## orthorhombic WRh2Ni (space group No. 38)
HSE06 results
calculated Eg: 0.00 eV

## Cr3Mo3Ge2 (space group R32), 1 + 1 superlattice
HSE06 results
calculated Eg: 0.00 eV

## rhombohedral NbSe2H (space group No. 160)
HSE06+D3(BJ) results
calculated Eg: 1.65 eV

## delafossite AgAlO2 (space group R-3m)
optB86b-vdW results
calculated Eg: 1.54 eV
measured: band gap 3.2 eV (3-layer polytype, powder, diffuse reflectance)

## Zn4SSe3 (space group I-42m)
LDA+SOC results
calculated Eg: 1.04 eV

## tetragonal ordered MgS0.5Se0.25Te0.25 (space group No. 115)
HSE06 results
calculated Eg: 2.48 eV

## rhombohedral Hf2Ti3Rh (space group No. 166)
MGGAC results
calculated Eg: 0.00 eV

## tetragonal MgSe (space group No. 136)
HSE12 results
calculated Eg: 3.94 eV
measured: MgSe (zincblende, F-43m): band gap 4.0 eV

## MnB (space group I41/amd)
r2SCAN results
calculated Eg: 0.00 eV
measured: MnB (Pnma): band gap 0 eV (a metal, no gap)

## tetragonal La2SeSF2 (space group No. 99), 1/1 SL
TPSSh results
calculated Eg: 1.91 eV

## Po2Bi2S, sheet, two layers, parallel, Po over S
HSE06+D3 results
calculated Eg: 0.75 eV

## rhombohedral La4Zn2Al (space group No. 166)
r2SCAN results
calculated Eg: 0.00 eV

## SnHgSe2, sheet, two layers, parallel, Se over Se
rVV10 results
calculated Eg: 0.34 eV

## BSe, isolated sheet, 2L, θ = 180°, Se-over-hollow registry
HSE06+D3 results
calculated Eg: 3.30 eV

## orthorhombic CoAgPtNiAl4 (space group No. 25), 2/2 SL
HSE06 results
calculated Eg: 0.00 eV

## monoclinic MoWAg2CuAl3 (space group No. 6), 2/2 SL
HSE06 results
calculated Eg: 0.00 eV

## orthorhombic ordered CuAl0.5Ga0.5S2 (space group No. 17), 2/2 SL
LDA results
calculated Eg: 1.07 eV

## monoclinic LaAlTe2 (space group No. 6)
r2SCAN results
calculated Eg: 0.54 eV

## hexagonal SrO (space group No. 194)
B1WC results
calculated Eg: 4.33 eV
measured: SrO (Fm-3m): band gap 6.0 eV

## MnFeCo2Si2 (space group Pmc21), 1 + 1 superlattice
HSE06 results
calculated Eg: 0.00 eV

## hexagonal BaCo3Pb2 (space group No. 191)
LDA (VWN) results
calculated Eg: 0.00 eV

## Ba2MgCu3Sb4 (space group P-4m2)
HSE06 results
calculated Eg: 0.00 eV

## L12 TiPt3 (space group Pm-3m)
r2SCAN+SOC results
calculated Eg: 0.00 eV

## tetragonal CsBaSb (space group No. 129)
mBJ results
calculated Eg: 1.72 eV